Simulation summary

compound, space group, case, lab value, functional, remark, computed band gap [eV]
BaCa2F6, "P-3m1, trigonal", "ordering with P3m1 symmetry, 17% of pairs unlike", -, DFT (PBEsol), -, 6.65
LiBiSn2O6, P4/mmm, -, -, HSE06@PBE, -, 3.20
ZrMnGa2, "Cmmm, orthorhombic", -, -, AM05, -, 0.00
ordered Mg0.75Zn0.25O, "Cmmm, orthorhombic", -1.6% [010] uniaxial strain, -, HSE06@PBE, -, 5.02
selenium, "P3_121, trigonal", -, band gap 1.85 eV (300 K), hybrid DFT (HSE06), -, 1.07
La5YO9, "R3, rhombohedral", (0001) in-plane biaxial strain of +1.2%, -, HSE06@PBE, -, 5.56
cubic cadmium selenide, "F-43m, cubic", under 8 GPa pressure, "CdSe (zincblende, F-43m) at ambient pressure: band gap 1.7 eV (300 K)", hybrid DFT (HSE06), -, 1.53
BaSr2Sn3O9, "P4/mmm, tetragonal", +1.6% [110] uniaxial strain, -, DFT (r2SCAN), -, 1.79
ordered Zr0.5Ti0.5O2, "P-4m2, tetragonal", under 3 GPa pressure, "Zr0.5Ti0.5O2 (alloy, Pbcn) at ambient pressure: band gap 3.65 eV (diffuse reflectance at room temperature)", hybrid DFT (HSE06), -, 3.91
ordered Ga0.875Al0.125Bi, "P-4m2, tetragonal", -, -, PBE+D3, -, 0.00
ordered Cd0.5Hg0.5S0.75Te0.25, "P3m1, trigonal", -, -, PBE+D3, -, 0.00
Ni6CSi2, "P-62m, hexagonal", -, -, PW91, -, 0.00
HfZrTi2S8, P3m1, -, -, HSEsol, "doubtful: the step to a band edge, which was taken from another method's bands, may not hold here", 0.72
zinc-blende CuCl, F-43m, started as R3m, band gap 3.4 eV (zincblende), PBE0, -, 2.40
Al3P2As, "P3m1, trigonal", -, -, GW (G₀W₀@PBE), -, 1.95
ordered TaW0.5Mo0.5S4, "Cm, monoclinic", "[010], [100] shear strain component = +1.5%", -, DFT-LDA, -, 0.00